{"compound": "MnVSi2", "space_group": "P2_1, monoclinic", "system": "-1.2% uniaxial strain along [010]", "method": "DFT-PBEsol", "net moment [μB per atom]": 0.19}
{"compound": "Al4P3N", "space_group": "P-43m", "method": "SevenNet-l3i5 (machine-learned potential)", "remark": "without LO-TO splitting", "top optical phonon [cm⁻¹]": 488}
{"compound": "BiYO2Te", "space_group": "I4mm, tetragonal", "system": "+1.6% uniaxial strain along [100]", "method": "PBE+D3(BJ)", "energy relative to the unstrained cell [meV/atom]": 2.018, "uniaxial stress, positive in tension [GPa]": 2.174}
{"compound": "ordered W0.5Mo0.5O3", "space_group": "P4mm, tetragonal", "system": "at 4.5 GPa", "method": "PBE0@PBE", "calculated band gap [eV]": 2.43}
{"compound": "sulfur (S)", "space_group": "Pm-3m, cubic", "method": "DFT (r2SCAN)", "density of states within about 0.2 eV of the Fermi level [states/eV per atom]": 0.436}
{"compound": "CdZn3Te4", "space_group": "P3m1", "system": "-1.2% biaxial strain in the (0001) plane", "method": "PBE0@PBE", "calculated band gap [eV]": 2.51}
{"compound": "delta-tantalum nitride", "method": "DFT-PBE", "energy of formation [eV per atom]": -0.83, "experiment": "TaN (hexagonal): formation enthalpy -251 kJ/mol (298 K)"}
{"compound": "super-tetragonal bismuth ferrite", "system": "-0.8% biaxial strain in the (001) plane", "method": "LDA+U", "net moment [μB per atom]": 0.00, "experiment": "BiFeO3 (perovskite): saturation moment per atom 0.01 μB (in a saturating field, 5 K, weak ferromagnetism of canted antiferromagnet, epitaxial film, SQUID magnetometry)"}
{"compound": "tin (Sn)", "space_group": "Imma, orthorhombic", "method": "PET-MAD-S 1.6 (machine-learned potential)", "volume [Å³ per atom]": 27.5, "experiment": "Sn (I41/amd): volume 27.06 Å³/atom (298 K, diffraction)"}
{"compound": "YAl3N4", "space_group": "P-43m, cubic", "method": "rVV10", "volume [Å³ per atom]": 12.5}
{"compound": "chromium tantalate (CrTaO4)", "space_group": "I4_1md, tetragonal", "system": "+3% biaxial strain in the (001) plane", "method": "LDA+U", "largest spin moment on one atom [μB]": 2.815}
{"compound": "Ti2Nb3N5", "space_group": "R-3m", "method": "MACE-MPA-0 (machine-learned potential)", "energy of formation [eV per atom]": -1.30}